First-principles data

compound	space group	system	method	remark	result	experiment
alpha-Co	P6$_3$/mmc	(0001)-plane biaxial strain: -0.8%	PW91	-	density of states within about 0.2 eV of the Fermi energy 0.909 states/eV per atom; near-E$_F$ spin polarization -64.92 %; maximum local spin moment 1.560 Bohr magnetons; energy relative to the unstrained structure 2.147 meV/atom; average in-plane normal stress (+ tensile, − compressive) -4.018 GPa	unstrained Co (P63/mmc): ordered moment 1.72 μB (for Co, 0 K, neutron diffraction)
V$_9$Mn$_3$B$_8$	P2/m	-	PBE	-	E$_f$ -0.70 eV atom⁻¹	-
CaScNH$_2$	P-6m2	-	PET-OMAD-S (machine-learned potential)	doubtful: it includes the strain energy of another functional's geometry	E$_f$ -0.56 eV atom⁻¹	-
VO$_2$	P4$_2$nm	-	revPBE	not the ground state	calculated VBM–CBM gap 0.00 eV	VO2 (phase not stated): band gap 0.6 eV (approximate value)
Sc$_3$YIn$_2$Ga$_3$N$_9$	P31m	-1% axial strain in the [1-100] direction	PBEsol	-	energy relative to the unstrained structure 0.936 meV/atom; uniaxial stress σ (positive in tension) -2.618 GPa	-
Ta3Mo	P4/mmm	-	LDA	-	V/N 16.7 Å3/atom	-
TiNiGe	Pnma	(010)-plane biaxial strain: +1.2%	PET-OMAD-S (machine-learned potential)	-	energy relative to the unstrained structure 2.770 meV/atom; average in-plane normal stress (+ tensile, − compressive) 2.768 GPa	-
gamma′-TaCo$_3$	-	-	PW91	-	elastic stiffness c44 175.9 GPa; ν$_{VRH}$ 0.275; aggregate compressional wave velocity V$_P$ 5.907 km s⁻¹; polycrystalline transverse sound velocity 3.292 km s⁻¹; θ$_D$ from elastic constants 477.2 K	-
CuInO$_2$	P4mm	-	PBEsol	-	E$_f$ -0.76 eV atom⁻¹	-
BaSrHfSnO6	P42/mmc	-4.5% biaxial strain in the (001) plane	PET-MAD-S 1.6 (machine-learned potential)	-	V/N 13.1 Å3/atom	-
Co$_3$Ni$_2$Si$_{10}$	I4/mmm	-	PET-OMat-S (machine-learned potential)	-	elastic stiffness c44 67.31 GPa; ν$_{VRH}$ 0.344; aggregate compressional wave velocity V$_P$ 6.776 km s⁻¹; polycrystalline transverse sound velocity 3.303 km s⁻¹; θ$_D$ from elastic constants 471.1 K	-
ordered Hf$_{0.75}$Ti$_{0.25}$O$_2$	I-42m	-	PBEsol	-	electron band mass 2.92 m₀	-
AgTlTe	Pnma	-	PBEsol	-	V/N 26.8 Å3/atom	volume 27.44 Å³/atom (diffraction)
ordered AlAs$_{0.5}$Sb$_{0.5}$	R3m	-	PET-OMAD-S (machine-learned potential)	-	elastic stiffness c44 28.03 GPa	-
MoS$_2$	-	2D form, uniaxial Δa/a$_0$ = +1%, with a the shortest lattice vector	Stillinger-Weber (force field)	without LO-TO splitting	maximum zone-center phonon frequency (no LO-TO splitting) 506 cm^-1	-
ZrPtS$_4$	C2/m	-	HSE06@PBE	-	calculated VBM–CBM gap 1.08 eV	-
V$_2$OTeI$_2$	Pmm2	-	PBEsol	-	calculated VBM–CBM gap 0.00 eV	-
Na2TaNbO6	Cm	-	MACE-MPA-0 (machine-learned potential)	-	E$_f$ -2.68 eV atom⁻¹	-
CuFe5Se6	P-3m1	-1% uniaxial strain along [11-20]	PBEsol	-	cell parameter a 3.669 Å; unit-cell edge length c 15.19 Å; ρ 7.712 g cm⁻³; mean nearest-neighbour (NN) spacing 2.425 Å; minimum first-shell distance around Cu 2.566 Å; maximum first-shell Cu–neighbour separation r$_{max}$ 2.657 Å	-
ordered PbZr$_{0.5}$Ti$_{0.5}$O$_3$	Pmm2	-3% axial strain in the [010] direction	r²SCAN+rVV10	-	calculated VBM–CBM gap 2.68 eV	-
TaVSi4	C222	-	r2SCAN	-	density of states within about 0.4 eV of the Fermi energy 0.360 states/eV per atom; ΔE relative to the P2 configuration -1.781 meV/atom	-
Ba3ZrTi2O9	Cmm2	-0.8% biaxial strain in the (100) plane	PBEsol	-	calculated VBM–CBM gap 2.11 eV	-
La$_5$YO$_9$	Cm	(010)-plane biaxial strain: -2.4%	MACE-MPA-0 (machine-learned potential)	-	V/N 15.7 Å3/atom	-
LiCuMn$_2$O$_4$	P-1	-	PBE	without LO-TO splitting	maximum zone-center phonon frequency (no LO-TO splitting) 710 cm^-1	-
RbF	Fm-3m	-	LDA	-	static dielectric constant ε$_0$ 6.1	static permittivity 6.5 (NaCl structure, 300 K, 500 Hz to 20 MHz)
BaPbHf$_2$O$_6$	Pmm2	+0.8% axial strain in the [001] direction	SCAN	doubtful	m$_h$* (harmonic average over directions) 1.651 m₀	-
FePtPdNi	Pmmm	-	PBEsol	-	maximum first-shell Pt–neighbour separation r$_{max}$ 2.689 Å	-
Cd2HgS2Te	P3m1	-	PBEsol	-	cell parameter a 4.272 Å; unit-cell edge length c 10.53 Å; ρ 6.157 g cm⁻³; mean nearest-neighbour (NN) spacing 2.575 Å	-
TlFeO3	R-3c	-	revTPSS	-	magnetic moment 0.63 Bohr magnetons per atom	-
NbRu2Ir	Fm-3m	on the lattice of NbRu2Al	PBE	-	mean nearest-neighbour (NN) spacing 2.678 Å; mean Ir-site bond distance (CN = 8) 2.678 Å	-
ordered Sn$_{0.25}$Si$_{0.75}$O$_2$	P3m1	-	MACE-MPA-0 (machine-learned potential)	-	V/N 19.8 Å3/atom	-
TiO$_2$(B)	C2/m	-2% axial strain in the [010] direction	PBE	-	maximum first-shell Ti–neighbour separation r$_{max}$ 2.188 Å; average transverse strain 0.664 %	-